GFN1-xTB (tight binding) run on CoNiSi4 [C2/m], -2.4% biaxial strain in the (001) plane finished: volume = 14.1 Å³/atom
DFT (PBE) run on Pb2O3 [P21/c] finished: volume = 16.2 Å³/atom; vs lab value: volume 15.28 Å³/atom (diffraction)
PET-OMAD-S (machine-learned potential) run on Al2CS [R3m], +2% uniaxial strain along [11-20] finished: volume = 15.5 Å³/atom
PET-OMAD-S (machine-learned potential) run on Hf2Ba2P3Cl3 [#187] finished: volume = 23.7 Å³/atom
r2SCAN meta-GGA run on KClF4 [#140] finished: volume = 16.5 Å³/atom
PET-MAD-S 1.6+D3(BJ) (machine-learned potential) run on AlCaLiF6 [#163] finished: volume = 11.5 Å³/atom; vs lab value: volume 11.63 Å³/atom (diffraction)
PET-OMat-S (machine-learned potential) run on GeHf5N8 [#82], +2% biaxial strain in the (001) plane finished: volume = 13.7 Å³/atom
PET-MAD-S 1.6 (machine-learned potential) run on Pb2NCl [#166] finished: volume = 22.9 Å³/atom
DFT (PBE) run on rock-salt AlSb [Fm-3m] finished: volume = 23.8 Å³/atom; vs lab value: AlSb (F-43m): volume 28.86 Å³/atom (diffraction)
MACE-MPA-0 (machine-learned potential) run on Ga2AlPAs2 [P3m1], +1% biaxial strain in the (0001) plane finished: volume = 22.9 Å³/atom
MACE-MPA-0 (machine-learned potential) run on Cd2RhW [#225] finished: volume = 17.6 Å³/atom
PET-OMAD-S (machine-learned potential) run on W7Mo [P-4m2], -0.8% uniaxial strain along [001] finished: volume = 15.8 Å³/atom